Computed values

At the DFT (r2SCAN) level, Ga5InN6 (space group P2/m) (on the lattice of Sc5InN6) (remark: doubtful: a control may not isolate what it is meant to, or may not be quite as described) shows a computed bandgap of 0.42 eV.
According to rMS-RPBEl, Ti2VMoC4 (space group C2/m, monoclinic) has a near-Fermi-level density of states (DOS, window half-width ≈ 0.2 eV) of 0.386 states/eV per atom.
According to hybrid DFT (HSE06), Ba2La2O5 (space group P21/c) (+1.5% biaxial strain in the (001) plane) has a computed bandgap of 5.29 eV.
At the rVV10 level, C2H9N4S4P (space group Cc) shows a conduction-band effective mass of 2.76 m₀.
According to DFT-PBEsol, ramsdellite titanium(IV) oxide (space group Pnma, orthorhombic) (+1% biaxial strain parallel to (100)) has a computed minimum direct band gap of 2.652 eV. Experimentally, unstrained TiO2 (anatase, I41/amd) has a smallest direct gap of 3.5 eV.
At the DFT-PBEsol level, Ta4Al2CN (space group P312, trigonal) shows a formation energy of -0.66 eV atom⁻¹.
At the DFT-PBEsol level, CrCl3 (space group Pm-3m) shows a near-Fermi-level density of states (DOS, window half-width ≈ 0.2 eV) of 1.389 states/eV per atom, a Fermi velocity averaged over the Fermi surface of 1.658 10⁵ m/s and a near-E_F spin polarization of 89.18 %.
At the DFT-PBEsol level, Sr2FeO4 (space group I4/mmm) (spins parallel) shows a unit-cell edge length a of 3.796 Å, a lattice constant c of 12.30 Å, a calculated density of 5.528 g/cm^3 and a mean nearest-neighbour distance of 2.071 Å. In experiments on Sr2FeO4 (I4/mmm), a = 3.863, c = 12.391 Å (300 K, synchrotron powder X-ray diffraction).
According to DFT (r2SCAN), Mo2Ge (space group P-31m) has a calculated density of 7.862 g/cm^3, a mean nearest-neighbour distance of 2.408 Å, a unit-cell edge length a of 5.817 Å and an average distance from the Ge site to its 6 nearest neighbors of 2.556 Å.
At the GFN1-xTB (tight binding) level, ordered Sn0.5Si2.5N4 (space group Pm, monoclinic) (shear strain of +6.75% between the [010] and [001] directions) shows a reciprocal of the direction-averaged inverse hole effective mass of 2.223 m₀, a strain energy per atom of 9.803 meV/atom and a shear stress τ of 4.016 GPa.
According to DFT (r2SCAN), B13N2 (space group R-3m, rhombohedral) has a unit-cell edge length a of 5.482 Å, a lattice constant c of 12.38 Å, a calculated density of 2.605 g/cm^3 and a mean nearest-neighbour distance of 1.598 Å. In the lab, it shows a = 5.446, c = 12.265 Å (297 K, diffraction) and a density of 2.666 g/cm³.
At the PET-OMAD-S+D3(BJ) (machine-learned potential) level, Al3B4P5As2 (space group Imm2, orthorhombic) shows a G_H of 68.84 GPa, a Young's modulus (Voigt–Reuss–Hill average) of 173.1 GPa, a ν_VRH of 0.257, a Vickers hardness H_V from an empirical formula of 10.39 GPa, a longitudinal sound speed in the polycrystalline material of 7.933 km s⁻¹ and an aggregate shear-wave velocity V_S of 4.536 km s⁻¹.
At the Stillinger-Weber (force field) level, ordered Cd0.2Zn0.8S0.4Te0.6 (space group Cm, monoclinic) shows a lowest zone-center optical phonon frequency (negative if imaginary) of 72.55 1/cm.
According to HSE12, ordered Sc2MnFeSi1.5Ge0.5 (space group Pm, monoclinic) has a near-Fermi-level density of states (DOS, window half-width ≈ 0.4 eV) of 0.259 states/eV per atom, a near-E_F spin polarization of -46.37 % and a max. atomic spin moment m_s of 4.050 Bohr magnetons.
According to DFT (r2SCAN), Mo5Al2 (space group R-3m) has a near-Fermi-level density of states (DOS, window half-width ≈ 0.2 eV) of 0.600 states/eV per atom.
At the DFT-PBEsol level, Ca2ScBiO6 (space group Fm-3m, cubic) (remark: without LO-TO splitting) shows a maximum zone-center phonon frequency (no LO-TO splitting) of 807 1/cm.